SnSi7 (Pm, monoclinic), +1.5% (100) biaxial strain by DFT-LDA -> cell volume per atom 21.5 A^3/atom
AuSn2 (I4/mmm, tetragonal) by RPBE -> cell volume per atom 25.1 A^3/atom [observed: AuSn2 (Pbca): volume 23.88 Å³/atom (diffraction)]
CoAg (R-3m) by DFT (PBE) -> cell volume per atom 14.6 A^3/atom
CoNiSi4 (P4/mmm), -2% biaxial strain in the (001) plane by PET-MAD-S 1.6 (machine-learned potential) -> cell volume per atom 12.4 A^3/atom
Ba2SrTi3O9 (P3m1, trigonal) by SevenNet-l3i5 (machine-learned potential) -> cell volume per atom 13.1 A^3/atom
SrTiO3 (P4/mbm), +0.8% biaxial strain in the (110) plane by PET-OMAD-S+D3(BJ) (machine-learned potential) -> cell volume per atom 11.7 A^3/atom [observed: unstrained SrTiO3 (Pm-3m): volume 11.85 Å³/atom (diffraction)]
Al2AsSb (R3m) by PET-OMat-S (machine-learned potential) -> cell volume per atom 26.8 A^3/atom
Zn4SeTe3 (P-4m2, tetragonal) by r2SCAN meta-GGA -> cell volume per atom 27.0 A^3/atom
HfZr3TiN5 (Cm), -2.4% uniaxial strain along [001] by DFT (PBEsol) -> cell volume per atom 11.1 A^3/atom
galena (PbS) (Fm-3m, cubic) by DFT (PBE) -> cell volume per atom 27.0 A^3/atom [observed: volume 26.15 Å³/atom (diffraction)]
WC (P63mc, hexagonal), -1% (0001) biaxial strain by DFT (PBEsol) -> cell volume per atom 12.3 A^3/atom [observed: unstrained WC (P-6m2): volume 10.38 Å³/atom (diffraction)]
LaAgHf2O6 (P4/mmm, tetragonal), under 8 GPa by PET-OMat-S (machine-learned potential) -> cell volume per atom 13.2 A^3/atom
ScInAl2O6 (P-3m1, trigonal), under 6 GPa by DFT (PBEsol) -> cell volume per atom 10.3 A^3/atom
HfN (P63/mmc), +1% biaxial strain in the (0001) plane by PET-OMat-S (machine-learned potential) -> cell volume per atom 11.9 A^3/atom [observed: unstrained HfN (Fm-3m): volume 11.53 Å³/atom (diffraction)]
Sn2GeSiO8 (Pmmm, orthorhombic), [100] axis strained uniaxially by +1.6% by rigid-ion Morse (force field) -> cell volume per atom 10.5 A^3/atom
CuNiSe2 (P3m1), -1% biaxial strain in the (0001) plane by DFT (PBEsol) -> cell volume per atom 17.8 A^3/atom